DFT results

Sn3AsTe2 (#164) by a learned potential → MLIP-relaxed energy of the most stable alternative polymorph from a structure search relative to the MLIP-relaxed crystal 10 meV/atom
LiLaMg2 (F-43m) by a learned potential, at 300 K with vibrations, on a structure that the potential relaxed and DFT didn't → vibrationally corrected equilibrium volume at 300 K (machine learning interatomic potential) 25.75 Å^3/atom
RuZn5 (P-62m) by DFT-PBEsol → total magnetic moment per atom 0.00 μB/atom
La3Cu3BiSb3 (#160) by hybrid DFT (HSE06) → computed band-gap energy 0.00 eV
BaGeP2 (#122) by HSE06+D3 → computed smallest direct gap 1.14 eV, bandgap calculated with spin–orbit coupling (SOC) 1.07 eV, density 4.63 g/cm^3, energy relative to the most stable decomposition products 60 meV/atom
YTaRu4Sn2 (I41/amd) by hybrid DFT (HSE06) → computed band-gap energy 0.46 eV
ScIr(BO3)2 (#148) by G0W0@r2SCAN (with r2SCAN's spin-orbit coupling added) → computed spin-orbit-corrected G0W0 minimum direct gap 4.21 eV, computed offset of the smallest direct gap above the band gap in G0W0 with SOC 0.12 eV
Pd3Tl2S2 (R-3m) by DFT (r2SCAN) → density 9.30 g/cm^3, energy relative to the most stable decomposition products -20 meV/atom, cohesive energy of the solid 3.62 eV atom⁻¹, electronic DOS g(E_F) 0.49 per eV per atom
Li3Pd4Be16Si (#215) by DFT (r2SCAN) → compression modulus 130 GPa
PrTiN2 (#62) by DFT (r2SCAN) (remark: 4f moments left out) → total magnetic moment per atom 0.00 μB/atom
BeTe (F-43m) by hybrid DFT (HSE06) → computed band-gap energy 2.71 eV; vs measured: band gap = 2.8 eV (zinc blende, 300 K, indirect, optical reflection)
Cu5AgAl6Si11P20Se4 (#1) by hybrid DFT (HSE06) → ΔE_f -0.42 eV atom⁻¹
Ba3Al2C3 (#189) by vdW-DF3-opt2 → density 5.04 g/cm^3, energy relative to the most stable decomposition products 439 meV/atom, electronic DOS g(E_F) 0.46 per eV per atom
SnONH (#11), temperature: 300 by HSE06+D3 → lattice thermal conductivity along the c axis at 300 K (BTE, HSE06) 17.51 W m⁻¹ K⁻¹
Mn2Ge (#62) by DFT (r2SCAN) → volume per atom 15.0 Å^3/atom
ZrMoN2 (#62), (112) slab by DFT (r2SCAN) → work function 4.06 eV
ZnBr2 (#72), (010) slab by r2SCAN+rVV10 → surface energy γ 0.10 J/m2
MgZn7Se8 (F-43m) by r2SCANh → ε_s 8.8
CaNb2O6 (Pnma) by DFT (r2SCAN) → ΔE_f -3.13 eV atom⁻¹; vs measured: CaNb2O6 (Pbcn): formation enthalpy = -2664 kJ/mol (powder, 298.15 K)
MgGeSb2 (I-42d) by r2SCAN+rVV10 → shear elastic modulus 20 GPa, Young modulus 53 GPa
LiMg2InSb4 (#7), temperature: 300 by DFT (r2SCAN) → lattice thermal conductivity κ_L in the c direction at 300 K from the phonon BTE with the r2SCAN functional 1.54 W m⁻¹ K⁻¹
Pd2In2Ga (#164) by r2SCAN, for the best-conducting or the mean polarisation (remark: above a zero of ε1 at 1.40 eV that is too damped to count) → lowest plasmon resonance energy (max-conductivity or avg. polarization) 12.68 eV
GdAu3O6 (R-3) by DFT (r2SCAN) → compression modulus 69 GPa
Mg6B2N (P-3m1), spin-orbit: if heavy by DFT (r2SCAN) → logarithmic average phonon frequency ω_log in r2SCAN, including any spin-orbit correction 29.3 meV, λ⟨ω²⟩ (r2SCAN, with any SOC correction) 454 meV²
MgVO2 (#166) by r2SCAN+U → site magnetic moment (max.) 2.18 Bohr magnetons, volume magnetization μ_0M 0.00 T, FM stabilisation energy against the most favourable competing order -257 meV per magnetic atom
Si2OS3 (#5) by r2SCAN+D4 → ΔE_f -1.25 eV atom⁻¹
Sc3InS6 (#146) by hybrid DFT (HSE06) → total magnetic moment per atom 0.00 μB/atom
YAgGa6 (#123) by DFT (r2SCAN) → ΔE_f -0.25 eV atom⁻¹
PdBr2 (#62) by strained cells' levels (r2SCAN, without spin-orbit coupling) → CBM deformation potential E_def 0.5 eV
Pt3TiO8 (#2) by r2SCAN+U → density 8.02 g/cm^3, energy relative to the most stable decomposition products 66 meV/atom
Zn2SiO4 (#121) by DFT (r2SCAN) → d_h 0.0 pC/N, maximum shear piezoelectric coefficient 11.9 pC/N, maximum thickness-shear electromechanical coupling coefficient k² 7.4 %
In2AlS4 (#227), spin-orbit: if heavy by DFT (r2SCAN) → logarithmic average phonon frequency ω_log in r2SCAN, including any spin-orbit correction 16.2 meV, clean-limit λ_L (r2SCAN, SOC-corrected where applicable) 63 nm, r2SCAN superconducting coherence length in the clean limit, including any spin-orbit correction 2714 nm, λ⟨ω²⟩ (r2SCAN, with any SOC correction) 214 meV²